MgCd5S6 in Cm was studied in CHGNet 0.3.0 (machine-learned potential), where its average volume per atom equals 25.7 Å³ per atom.
Within SG4, GaAl3P2Bi2 in R3m (-1.5% (0001) biaxial strain) is found to have an average volume per atom of 24.9 Å³ per atom.
Within DFT (PBEsol), MgZn2O3 in I4/mmm (at a pressure of 6 GPa) is found to have an average volume per atom of 9.3 Å³ per atom.
Within DFT (PBEsol), PbSi6C7 in I-4m2 is found to have an average volume per atom of 11.3 Å³ per atom.
SnTiSSe3 in P3m1 was studied in optB88-vdW, where its average volume per atom equals 24.2 Å³ per atom.
Cu2SiCl6 in R3 was studied in HSE06+D3(BJ), where its average volume per atom equals 20.2 Å³ per atom.
Within PET-MAD-S 1.6 (machine-learned potential), Ba4CuAu in P2/m is found to have an average volume per atom of 41.0 Å³ per atom.
Within DFT-LDA, low cristobalite (silicon(IV) oxide) is found to have an average volume per atom of 13.9 Å³ per atom. As measured, it has a volume of 14.27 Å³/atom (diffraction).
Ga3AlSb4 in Pm was studied in PET-OMat-S (machine-learned potential), where its average volume per atom equals 30.1 Å³ per atom.
AuSnSb2 in Cmmm was studied in DFT (r2SCAN), where its average volume per atom equals 25.8 Å³ per atom.
Cd3IrAu2 in P4/mmm was studied in MACE-MPA-0 (machine-learned potential) (remark: doubtful: it relaxed to a cell whose proportions differ from the given one's by over 8%), where its average volume per atom equals 18.5 Å³ per atom.
IrGaS in Pmn21 was studied in hybrid DFT (HSE06), where its average volume per atom equals 16.1 Å³ per atom.
W2VMo3Cr2 in I4mm was studied in DFT (PBEsol), where its average volume per atom equals 14.1 Å³ per atom.
Within DFT-LDA, CuCdAlS3 in Cm is found to have an average volume per atom of 19.6 Å³ per atom.
CaNi3ZnAl in P2/m was studied in HISS, where its average volume per atom equals 14.8 Å³ per atom.
Within optB88-vdW, SnCN2 in P6_3/mmc is found to have an average volume per atom of 17.1 Å³ per atom.